Computed values

[PBE] TaSi3C2Ge2 in #6, uniaxial strain ε = -0.8% along [100]: volume = 15 Å³/atom
[RPBE] face-centered cubic Pd, uniaxial strain ε = -0.5% along [111]: volume = 16 Å³/atom; vs experimental value: unstrained Pd (Fm-3m): volume = 14.75 Å³/atom (diffraction)
[PET-MAD-S 1.6 (machine-learned potential)] Li2MgZrO4 in I-4m2, +0.8% uniaxial strain along [001]: volume = 10 Å³/atom
[PBEsol] ZrNb3CN3 in #6, (001)-plane biaxial strain: -2.4%: volume = 10 Å³/atom
[SevenNet-l3i5 (machine-learned potential)] RuTiSr2O6 in #123, uniaxial strain ε = +3% along [100]: volume = 13 Å³/atom
[PET-MAD-S 1.6 (machine-learned potential)] orthorhombic CaTiO3 in Pnma, +1% uniaxial strain along [001]: volume = 11 Å³/atom; vs experimental value: unstrained CaTiO3 (Pnma): volume = 11.18 Å³/atom (diffraction)
[PBE] Ni5Ir3Ge2Si6 in #6, (001)-plane biaxial strain: +1%: volume = 14 Å³/atom
[PET-OMat-S (machine-learned potential)] L10 FeNi in #123, (001)-plane biaxial strain: +0.5%: volume = 11 Å³/atom; vs experimental value: unstrained FeNi (P4/mmm): volume = 11.49 Å³/atom (diffraction)
[r²SCAN] AlPt2Ti2P in #160: volume = 17 Å³/atom
[revTPSS] Sn3HfO6 in #123, under an applied pressure of 2 GPa: volume = 14 Å³/atom
[SevenNet-0 (machine-learned potential)] NbScO4 in #115: volume = 11 Å³/atom
[EAM (force field)] bcc W, (001)-plane biaxial strain: -1.5%: volume = 16 Å³/atom; vs experimental value: unstrained W (Im-3m): volume = 15.85 Å³/atom (diffraction)
[SevenNet-l3i5+D3(BJ) (machine-learned potential)] ScInN2 in #115, (001)-plane biaxial strain: +1%: volume = 15 Å³/atom
[r²SCAN] Pt2Si in P63/mmc, at 6 GPa: volume = 15 Å³/atom; vs experimental value: Pt2Si (I4/mmm) at ambient pressure: volume = 15.49 Å³/atom (diffraction)
[PET-OMAD-S (machine-learned potential)] GeSn2C2 in #160: volume = 17 Å³/atom
[PBEsol] AlSc2N3 in #71: volume = 10 Å³/atom
[PET-MAD-S 1.6 (machine-learned potential)] MoWNb2 in #35: volume = 17 Å³/atom
[PET-OMAD-S (machine-learned potential)] Pt2Ge3 in Pnma, +1.6% uniaxial strain along [001]: volume = 17 Å³/atom
[rSCAN] CdHgSeTe in #160: volume = 32 Å³/atom
[PET-OMat-S (machine-learned potential)] SnSi2Ge3 in #156, (11-20)-plane biaxial strain: -2.4%: volume = 24 Å³/atom
[PBE] Fe2Ti4O in #12, (001)-plane biaxial strain: +1.5% (remark: doubtful): volume = 13 Å³/atom; vs experimental value: unstrained Fe2Ti4O (Fd-3m): volume = 12.82 Å³/atom (diffraction)
[PBE] Zr3TiN4 in P4/mmm, -0.75% biaxial strain in the (001) plane: volume = 11 Å³/atom
[r²SCAN] Al2PAs in P3m1, +0.5% uniaxial strain along [11-20]: volume = 22 Å³/atom
[LDA] Pb3C2Ge in #156: volume = 21 Å³/atom
[PBEsol] RhLaGe3 in #107, (110)-plane biaxial strain: +1.5%: volume = 20 Å³/atom
[PBEsol] SrBa3Si8 in #155: volume = 24 Å³/atom
[PBE] RuPdSi4 in P4/mmm: volume = 16 Å³/atom
[MACE-MPA-0 (machine-learned potential)] Nb2Ti3C2N3 in #160, (0001)-plane biaxial strain: +1.5%: volume = 10 Å³/atom
[PET-OMAD-S (machine-learned potential)] W2MoSe9 in #65: volume = 31 Å³/atom
[PBEsol] Zn2MgO3 in #164: volume = 10 Å³/atom
[LDA] LaBiSc2O6 in P-3m1: volume = 14 Å³/atom
[PET-OMat-S (machine-learned potential)] AlGaSc2N4 in #160, under an applied pressure of 6 GPa: volume = 10 Å³/atom